Calculations on Ag2V (#191) with SevenNet-0 (machine-learned potential) (remark: not the ground state) yield a volume of 16.8 Å³/atom. With GGA-PBEsol, we obtain for Au3In (I4/mmm) a volume of 17.9 Å³/atom. In experiments on Au3In (Pmmn), the volume is 17.98 Å³/atom (diffraction). Calculations on GaNV3 (#63) with HSE yield a volume of 11.6 Å³/atom. With GGA-PBEsol, we obtain for HgMg3Se3Te (P3m1) a volume of 28.3 Å³/atom. With GGA-PBEsol, we obtain for boron nitride (#216) (+1% uniaxial strain along [001]) a volume of 5.9 Å³/atom. As measured, unstrained BN (F-43m) has a volume of 5.91 Å³/atom (diffraction). Calculations on Hg3MgSSe2Te (#8) (-1.2% biaxial strain in the (100) plane) with GGA-PBEsol yield a volume of 28.2 Å³/atom. Calculations on Co2NiP6Si3 (#5) with HSE yield a volume of 16.2 Å³/atom. Calculations on IrPt3 (#47) with GGA-PBEsol yield a volume of 14.8 Å³/atom. Calculations on Cu2MgPd3 (#164) with PET-OMat-S (machine-learned potential) yield a volume of 14.3 Å³/atom. With DFT-LDA, we obtain for CaGeO7SiZr (#1) a volume of 12.6 Å³/atom. With r2SCAN+SOC, we obtain for B2CaHfO6 (#167) (-2.4% biaxial strain in the (0001) plane) a volume of 11.1 Å³/atom. Calculations on GaIn4Pd (#123) with PET-OMat-S (machine-learned potential) yield a volume of 24.3 Å³/atom. With r²SCAN, we obtain for O7Si2SnTi (#5) a volume of 11.8 Å³/atom. With PET-OMAD-S (machine-learned potential), we obtain for BCuS2 (#122) a volume of 13.8 Å³/atom. Calculations on Fe5Ni (#123) (+1.5% uniaxial strain along [001]) with PET-OMat-S (machine-learned potential) (remark: not the ground state) yield a volume of 11.6 Å³/atom. With r2SCAN+D3(BJ), we obtain for silicon phosphide (#166) a volume of 20.2 Å³/atom. When SiP (Cmc21) is measured, the volume is 20.64 Å³/atom (293 K, diffraction).